First-principles data

| compound | symmetry | case | observed | theory | result |
|---|---|---|---|---|---|
| 4H-SiC | P63mc | -1% biaxial strain in the (0001) plane | unstrained SiC (4H, P63mc): band gap 3.3 eV | GFN1-xTB (tight binding) | calculated band gap 2.36 eV |
| VRb₃Si₂O₇ | #63 | - | - | r2SCAN | magnetic moment 0.16 μB per atom |
| SrFeNO2 | P4/mmm | - | - | PET-OMat-S (machine-learned potential) | shear modulus (Hill average) 56.91 GPa; Young's modulus (Hill average) 144.2 GPa; elastic constant C11 183.1 GPa; elastic constant C12 73.44 GPa; elastic constant C13 52.94 GPa; elastic constant C33 201.2 GPa |
| alpha-Si₃N₄ | - | +0.75% biaxial strain in the (0001) plane | unstrained Si3N4 (P31c): optical gap 5.6 eV (powder, diffuse reflectance edge) | PBEsol | calculated smallest direct gap 4.564 eV |